DFT results

- La1 N1 Ni1 Si1 in P4/nmm, (100) slab, film 5.7 angstroms in thickness: optB86b-vdW (remark: doubtful: it includes the strain energy of another functional's geometry) surface energy 1.78 J/m²
- La-Y-Zn-Al compound LaYZnAl in F-43m: SG4 density of states within about 0.4 eV of the Fermi level 0.773 states/eV per atom
- Hf-Cu-Ga compound Hf3Cu6Ga5 in C2/m, neutral Ga vacancy defect (8-fold site), 28-atom supercell, referenced to the pure elements: DFT-r2SCAN formation energy 2.43 eV
- Mg6Y3ScCo4 in Cm: HSEsol+SOC density of states within about 0.4 eV of the Fermi level 0.415 states/eV per atom
- In2Ga3AsSb4 in R3m, (11-20) surface, 6.6 Å film: DFT-HSE06 electron affinity 4.34 eV
- cadmium thallium antimonide Cd3Tl2Sb3 in P-1: DFT-PBEsol lattice constant a 4.904 Å, lattice constant b 8.883 Å, lattice constant c 11.81 Å
- manganese iron boride MnFeB2 in Amm2, (010) slab, film 4.3 angstroms in thickness: DFT-HSE06 density of states within about 0.2 eV of the Fermi level 0.289 states/eV per atom, spin polarisation near the Fermi level -32.88 %, largest spin moment on one atom 3.658 μB
- Al1 H1 Rb1 Sb1 in R3m, (11-20) slab, film 17.5 angstroms in thickness: TASK ionization potential 3.68 eV
- C1 Ge1 Si3 in R-3m, (11-20) slab, film 7.2 angstroms in thickness: DFT (LDA) work function 4.77 eV
- As1 P1 in R-3m, 2D sheet, layer count 2: r2SCAN+D3(BJ) mean distance to the nearest neighbour 2.367 Å, height between the outermost atoms 6.163 Å, mean spacing of the layers 4.864 Å
- Pt-Ni-In compound Pt2NiIn4 in R-3m, (10-11) slab, film 10.9 angstroms in thickness: PET-OMat-S (machine-learned potential) surface energy 0.65 J/m²
- Mo3 Se4 Te4 W1 in Pmm2: r2SCAN+rVV10 lattice constant a 3.427 Å, lattice constant b 13.78 Å, lattice constant c 5.914 Å
- magnesium cadmium zinc oxide MgCdZnO3 in C2/m, neutral Cd-on-Mg antisite defect, 36-atom supercell, referenced to the pure elements: DFT-HSE06 formation energy 3.45 eV
- ZnO2 in Pa-3, Ge substituting for Zn, 1 in 8: DD-r2SCANH calculated widest gap near the Fermi level 4.580 eV, calculated gap between filled and empty levels 4.580 eV [experiment: ZnO2 (Pa-3): band gap = 4.6 eV (nanostructure, optical absorption)]
- barium calcium selenide BaCa3Se4 in P4/mmm, (110) slab, film 9.2 angstroms in thickness: DFT-HSE06 mean distance to the nearest neighbour 2.952 Å, distance between the film's outermost nuclei 6.591 Å, shortest distance between two atoms 2.854 Å
- barium strontium niobium oxide Ba3SrNb2O9 in P-3m1, Re incorporated on the Nb sublattice, doped with 16.7% rhenium: DFT-r2SCAN (remark: doubtful: differences from other cells or methods may come from unequal k-meshes, smearings or other settings) largest spin moment on one atom 0.977 μB
- Ga1 In2 Se1 Te2 in I4mm, (100) slab, film 8.4 angstroms in thickness: HISS (remark: doubtful: it includes the strain energy of another functional's geometry) surface energy 0.10 J/m²
- Hf3 Mo1 S4 Se2 Te2 in Cm: DFT-PBEsol formation energy -1.04 eV per atom
- Al2 O7 Rb2 Sb2 in P-3m1, (10-10) slab, film 14.8 angstroms in thickness: DFT-r2SCAN calculated smallest direct gap 0.180 eV
- tungsten aluminum oxide WAlO4 in C2/m, P incorporated on the O sublattice (site 3 of 3), on 1 of 24 sublattice sites: DFT-PBEsol (remark: doubtful: the moment doesn't fit the electron count, so bands are partly filled on this k-mesh) net spin moment of the cell 0.695 μB, largest spin moment on one atom 0.135 μB
- Ti-Nb-Ir compound Ti5NbIr6 in Immm, neutral interstitial N, 24-atom supercell: r2SCAN+SOC (remark: doubtful: the average over energy may be far from the value at the Fermi level itself, and can even change the other way) density of states within about 0.4 eV of the Fermi level 0.466 states/eV per atom
- calcium cadmium iodide CaCdI4 in C2/m: DFT (LDA) calculated band gap 2.14 eV
- hafnium tin germanide Hf6Sn2Ge in P-62m, (10-10) slab, film 13.1 angstroms in thickness: DFT-PBEsol calculated band gap 0.00 eV
- 1T'-WTe2 in P21/m, 2D sheet, layer count 3: r2SCAN+rVV10 work function 4.66 eV [experiment: WTe2 (Pmn21): work function = 4.9 eV ((001) face, laser ARPES)]